{"compound": "sodium antimonide NaSb", "space_group": "P6₃/mmc", "measured": "NaSb (P21/c): formation enthalpy = -66.11 kJ/mol (selected value of Hultgren et al.)", "method": "PBE+D3(BJ)", "ΔHf [eV per atom]": 0.4}
{"compound": "ordered FeS₀.₅Se₀.₅", "space_group": "P4mm", "method": "rVV10", "remark": "doubtful", "elastic stiffness c13 [GPa]": 21.97, "elastic stiffness c33 [GPa]": 42.62, "elastic stiffness c44 [GPa]": 11.01, "Voigt-Reuss-Hill Poisson ratio ν_VRH": 0.270}
{"compound": "iridium triantimonide", "space_group": "Im-3", "system": "-1.6% [111] uniaxial strain", "measured": "unstrained IrSb3 (Im-3): volume = 24.76 Å³/atom (diffraction)", "method": "MACE-MPA-0+D3(BJ) (machine-learned potential)", "average volume per atom [Å3/atom]": 25}
{"compound": "lithium scandium sulfide LiScS₂", "space_group": "P-6m2", "method": "LDA", "Voigt–Reuss–Hill shear modulus [GPa]": 16.43, "E_VRH [GPa]": 45.61}
{"compound": "Cd3SSe2", "space_group": "P3m1", "method": "PBEsol", "calculated VBM–CBM gap [eV]": 0.5}
{"compound": "tungsten cobalt silicide WCoSi", "space_group": "Pnma", "method": "PBEsol", "ΔHf [eV per atom]": -0.4}
{"compound": "indium gallium aluminum phosphide In₂GaAl₂P₅", "space_group": "R3m", "system": "(10-10) plane strained biaxially by +1%", "method": "r2SCAN", "calculated VBM–CBM gap [eV]": 1.4}
{"compound": "lanthanum yttrium oxide La₅YO₉", "space_group": "R3", "method": "HSE06", "calculated direct band gap [eV]": 5.510}